Computed values

DFT (r2SCAN) run on Li2InGaO4 in I-4 (remark: without LO-TO splitting) finished: highest-frequency Γ mode without LO–TO splitting = 662 cm⁻¹
DFT (LDA) run on WC-type NbN in P-6m2, No. 187 (remark: doubtful) finished: intraband plasma frequency ωp (E ∥ c) = 1.540 eV; vs lab value: NbN (Fm-3m): plasma energy 10.6 eV (film, ellipsometry)
DFT (LDA) run on cubic Rh1 Ru1 Zr2 in Fm-3m, No. 225 finished: bulk elastic modulus = 200 GPa
HSE06+BSE run on rhombohedral Ag1 Cl3 Mg1 in R-3, No. 148, under biaxial strain of +3% in the (0001) plane finished: lowest direct exciton binding energy = 0.641 eV, lowest bright exciton energy = 4.088 eV, refractive index at 589 nm including excitonic effects = 1.956
DFT (LDA) run on trigonal Ba1 Ir1 O6 Rh1 in P312, No. 149, uniaxial strain ε = -1% along [0001] finished: volume = 14 A^3/atom
DFT-PBEsol run on W5MoSi2 in P-4m2 finished: volume = 15 A^3/atom
r2SCAN+D3(BJ) run on trigonal Pt2 Se4 Te2 Ti1 in P-3m1, No. 164 finished: heat of formation = -0.7 eV atom⁻¹
DFT (r2SCAN) run on orthorhombic Cd4 Hg1 Se2 Te3 in Imm2, No. 44 finished: CBM effective mass = 0.06 m₀
DFT-PBEsol run on B2S3 in Cmc21 finished: polycrystalline shear wave velocity = 4.985 km/s, Debye temperature derived from elastic moduli = 678.0 K
DFT (r2SCAN) run on orthorhombic Ca1 O3 in Aea2, No. 41 finished: unit-cell parameter a = 5.656 Å, cell length b = 6.080 Å, c-axis lattice parameter = 5.607 Å, density = 3.034 g/cc, ⟨dNN⟩ = 1.676 Å, min. Ca–1NN distance = 2.365 Å
WC run on Y2AuZnSi2 in P-6m2 finished: theoretical band gap = 0.0 eV
mBEEF run on tetragonal Cd1 H5 Na3 in I4/mcm, No. 140 finished: theoretical minimum direct band gap = 4.144 eV